Simulation summary

When SnMoS3Se in P3m1 (at 1.5 GPa) is calculated with DFT (LDA), the computed band-gap energy is 0.00 eV.
When In$_{8}$P$_{7}$As in #42 is calculated with DFT-HSE06, the computed band-gap energy is 1.34 eV.
We ran DFT-HSE06 on B1 zinc monoxide (-1% isotropic strain within the (001) plane) and found that its computed band-gap energy is 2.69 eV. Experiment gives unstrained ZnO (phase not stated) a band gap of 3.35 eV (bulk, listed as optical band gap).
When Ni$_{2}$PCl in #115 is calculated with WC, the computed band-gap energy is 0.00 eV.
When In2AlNSb2 in I-4m2 (-3% biaxial strain in the (001) plane) is calculated with LAK, the computed band-gap energy is 0.00 eV.
When Sc$_{2}$Se$_{2}$Te in #119 (constrained to the Y$_{2}$Se$_{2}$Te lattice) is calculated with DFT (LDA) (remark: doubtful: the gap is so narrow that the bands may be crossed or inverted), the computed band-gap energy is 0.06 eV.
We ran DFT (LDA) on MnFe3B4 in Pm (+2% biaxial strain in the (001) plane) and found that its computed band-gap energy is 0.00 eV.
We ran GLLB-SC on monoclinic AlGaO$_{3}$ in #12 (+1.8% shear, axes [001] and [010]) and found that its computed band-gap energy is 5.88 eV. When AlGaO3 (alloy, R-3c) is measured, the band gap is 6.45 eV (film, XPS energy-loss onset).
When zinc silicon nitride in #160 is calculated with r2SCAN+D3(BJ), the computed band-gap energy is 0.96 eV.
We ran DFT-PBEsol on Hf$_{4}$CN$_{3}$ in #65 (+3% strain along [100], no Poisson relaxation) and found that its computed band-gap energy is 0.00 eV.
We ran DFT-PBE on MgHgZnTe3 in P3m1 (-3% biaxial strain in the (0001) plane) and found that its computed band-gap energy is 0.35 eV.
When Sn$_{4}$Ge$_{9}$Si$_{3}$ in #156 is calculated with MS2, the computed band-gap energy is 0.00 eV.
When Cu$_{4}$AgNi in #8 is calculated with SCAN, the computed band-gap energy is 0.00 eV.
When Sc$_{2}$GeSiO$_{7}$ in #8 is calculated with GW (G0W0 from PBE), the computed band-gap energy is 7.07 eV.
We ran HSE06@PBE on GeSi$_{2}$ in #156 (ε_[0001] = +1%, uniaxial) and found that its computed band-gap energy is 1.08 eV.
When In2GaAlO6 in P-6m2 (+1.5% biaxial strain in the (11-20) plane) is calculated with HSE06@PBE, the computed band-gap energy is 3.00 eV.
When GaInN$_{2}$ in #156 is calculated with revPBE, the computed band-gap energy is 0.16 eV. In the lab, In0.5Ga0.5N (alloy, wurtzite, P63mc) shows a band gap of 1.75 eV (film, 295 K, optical absorption).
We ran DFT-PBE on PbAgLaSb in #129 (+1.5% isotropic strain within the (110) plane) and found that its computed band-gap energy is 0.00 eV.
When niobium(IV) oxide in #12 (+2.25% biaxial (001) strain at constant perpendicular cell length) is calculated with DFT-PBE, the computed band-gap energy is 0.00 eV. Experiment gives unstrained NbO2 (I41/a) a band gap of 0.88 eV.
We ran DFT-HSE06 on a sheet of HfSeTe and found that its computed band-gap energy is 0.40 eV.
We ran GW (G0W0 from PBE) on zinc-blende indium monophosphide in #216 and found that its computed band-gap energy is 0.90 eV. Experiment gives InP (F-43m) a band gap of 1.42 eV (zincblende, direct).
We ran rev-vdW-DF2 on MoReO$_{6}$ in #123 (ε_[100] = -2%, uniaxial) and found that its computed band-gap energy is 0.00 eV.
When ZnMgO$_{2}$ in #8 (Cm site ordering, fraction of unlike pairs = 44%) is calculated with DFT-HSE06, the computed band-gap energy is 3.59 eV. In the lab, Mg0.5Zn0.5O (alloy) shows a band gap of 4.5 eV (film).
We ran DFT-PBE on Cu$_{3}$NiRu$_{2}$ in #164 and found that its computed band-gap energy is 0.00 eV.
We ran DFT-PBEsol on Pt$_{3}$ISn$_{2}$N in #160 and found that its computed band-gap energy is 0.00 eV.
When alpha-quartz GeO2 in P3221 is calculated with DFT (LDA), the computed band-gap energy is 3.09 eV. In the lab, it shows a band gap of 6.6 eV (hexagonal, quartz type).
When Ti3VAl2C2 in P3m1 (+2% biaxial strain in the (0001) plane) is calculated with TPSS, the computed band-gap energy is 0.00 eV.
We ran DFT-PBE on SrBaF$_{2}$Cl$_{2}$ in #74 (ε_[010] = -1%, uniaxial) and found that its computed band-gap energy is 5.66 eV.
We ran PBEsol0 on 2H-tungsten(IV) telluride in #194 and found that its computed band-gap energy is 1.91 eV. When WTe2 (Pmn21) is measured, the band gap is 0.07 eV (nanostructure, 1 layer, micro-focus laser ARPES at 30-40 K).
We ran HSE06@PBE on 2H-SiC in P63mc (started as wurtzite) and found that its computed band-gap energy is 3.24 eV. Experiment gives it a band gap of 3.2 eV (2H).
When Zn$_{2}$Ca$_{3}$SrN$_{4}$ in #38 (+1.5% biaxial (001) strain at constant perpendicular cell length) is calculated with DFT-PBEsol, the computed band-gap energy is 0.78 eV.
We ran HSE06@PBE on ZnHgPI in #25 (+1% isotropic strain within the (001) plane) and found that its computed band-gap energy is 2.09 eV.